DFT results

Crystal	Space group	System	Theory	Remark	Result	measured
NbCu3	Fm-3m, #225	-	RPA@r2SCAN	-	ΔHf 0.09 eV atom⁻¹	-
Cd2Mg2SSe3	P3m1	-	GGA-PBEsol	-	ΘD (elastic) 213.1 K	-
MnPdCo3Ni3	Amm2, #38	-	GGA-PBEsol	-	density of states N(E) averaged over approximately EF ± 0.2 eV 1.269 states/eV per atom; spin polarisation near the Fermi level -42.80 %; maximum site-projected spin moment 3.007 Bohr magnetons	-
Y3Sc3RhPbSi	P-6, #174	biaxial ε∥ = -3.6%, (0001) plane	MS2	-	calculated electronic band gap 0.00 eV	-
InAgTeSe	P2/m	on the lattice of YAgTeSe	GGA-PBEsol	-	density of states N(E) averaged over approximately EF ± 0.2 eV 0.237 states/eV per atom	-
gadolinia	P63/mmc, #194	-	LC-ωPBE	-	single-crystal elastic constant C44 61.43 GPa; maximum site-projected spin moment 6.930 Bohr magnetons; ν (Hill average) 0.318; longitudinal sound speed in the polycrystalline material 5.360 km s⁻¹; polycrystalline transverse sound velocity 2.768 km s⁻¹; ΘD (elastic) 366.2 K	Gd2O3 (C2/m): Debye temperature = 362 K (polycrystal, from elastic constants, sonic resonance); Gd2O3 (cubic, Ia-3): Poisson's ratio = 0.276 (293 K)
PrAgAl3	I4mm, #107	-	PBEsol+U	-	magnetic moment 0.42 Bohr magnetons per atom	-
TaTi2SiC4	P3m1, #156	-	GGA-PBEsol	-	cell volume per atom 12.5 Å^3/atom	-
CuAu-I-type PtMn	-	ε_[100] = +2.25%, uniaxial	SevenNet-l3i5 (machine-learned potential)	-	E_strained − E_unstrained 1.223 meV atom⁻¹; uniaxial tensile stress (negative in compression) 1.020 GPa	-
Mg2AlSbN4	Pmn21	+1.5% uniaxial strain along [001]	DD-PBE0	-	calculated direct band gap 3.333 eV	-
Y5ScAl2O2	Amm2	-	r²SCAN	-	density of states N(E) averaged over approximately EF ± 0.2 eV 0.705 states/eV per atom	-
Mn7Pd9	I4/mmm, #139	-	GGA-PBEsol	-	cell volume per atom 14.0 Å^3/atom	-
Rb4CuAu3O8	Cm, #8	pressurized to 2 GPa	GLLB-SC	-	calculated electronic band gap 1.67 eV	-
Sr3CaO12	C2, #5	+1.8% [010]/[001] shear strain	SevenNet-l3i5 (machine-learned potential)	doubtful: it relaxed to a cell whose proportions differ from the given one's by over 8%	E_strained − E_unstrained 0.326 meV atom⁻¹; σ_shear 0.398 GPa	-
Y4CoNi3Sn2	Cm, #8	biaxial ε∥ = -0.5%, (010) plane	r²SCAN	-	maximum first-shell Sn–neighbour separation r_max 2.762 Å; strain perpendicular to the (010) plane 0.580 %	-
Hf2W7	P-3m1, #164	-	r²SCAN	-	cell length a 4.563 Å; lattice constant c 8.366 Å; D_calc 18.09 g cm⁻³; mean distance to the closest neighbouring atom 2.725 Å	-